ordered Zn0.5Hg0.5Te [P-4m2], +1.5% biaxial strain parallel to (001)
functional: WC
remark: doubtful: the gap is so narrow that the bands may be crossed or inverted
calculated Eg: 0.12 eV

La2Cl3Br3 [Pm], +1.8% shear strain between [010] and [001]
functional: PBE0
calculated Eg: 5.72 eV

Y3NbO7 [Cmmm], at 20 GPa
functional: PBE
calculated Eg: 2.71 eV

In2GaAl3N6 [Cm], (001) biaxial strain, ε∥ = +1.5%, ε⊥ = 0
functional: HSE06@PBE
calculated Eg: 2.41 eV

Co7Ge2Si2 [P3m1]
functional: r2SCAN
calculated Eg: 0.00 eV

MoSeTe [P-6m2]
functional: LDA
calculated Eg: 0.57 eV

KNa2AgO2 [I4mm]
functional: HSE06@PBE
calculated Eg: 3.29 eV

HfTe2 [P63mc]
functional: r²SCAN+rVV10
calculated Eg: 0.00 eV

cubic double perovskite Ba2MgWO6
functional: GLLB-SC
calculated Eg: 5.06 eV

CdI2-type MgBr2, -1% biaxial strain parallel to (0001)
functional: HSE06@PBE
calculated Eg: 5.70 eV
experiment: unstrained MgBr2 (P-3m1): band gap = 8.2 eV

W4MoCAs4 [P3m1], -1.5% biaxial strain in the (11-20) plane
functional: LAK
calculated Eg: 0.00 eV

BiSbSeTe2, ultrathin sheet
functional: HSEsol
calculated Eg: 1.06 eV

CdMgSSe [Pmm2]
functional: PBEsol
calculated Eg: 1.58 eV

Ba2CaMoO6 [Fm-3m], (001) biaxial strain, ε∥ = +3%, ε⊥ = 0
functional: HSE06@PBE
calculated Eg: 3.73 eV

ordered InSe0.75S0.25 [P3m1]
functional: GW (G0W0 from PBEsol)
calculated Eg: 0.88 eV

Ru2PtNi [C2/m], on the lattice of Fe2PtNi
functional: PBEsol
calculated Eg: 0.00 eV

calcite-type MgCO3, +2% biaxial strain parallel to (0001)
functional: PBE
calculated Eg: 5.02 eV

CdSiN2 [P-6m2], fixed ZnSiN2 cell
functional: HSE06
calculated Eg: 0.00 eV

HfMoSeTe3 [P3m1], +1% biaxial strain parallel to (0001)
functional: LDA
calculated Eg: 0.00 eV

weberite-type Y3TaO7 [C2221], sheared by +3.38% between the [010] and [001] axes
functional: PBEsol
calculated Eg: 3.55 eV

K2Au3 [Immm], (001) biaxial strain, ε∥ = +3.6%, ε⊥ = 0
functional: r2SCAN
calculated Eg: 0.00 eV

WSSe [P-6m2], fixed ReSSe cell
functional: r2SCAN
calculated Eg: 0.96 eV
experiment: WSSe (P3m1): optical gap = 1.84 eV (film, 1 layer, photoluminescence band centre)

RuNiCu2 [R3m]
functional: r2SCAN
calculated Eg: 0.00 eV

SnO, ultrathin sheet
functional: HSE06@PBE
calculated Eg: 3.92 eV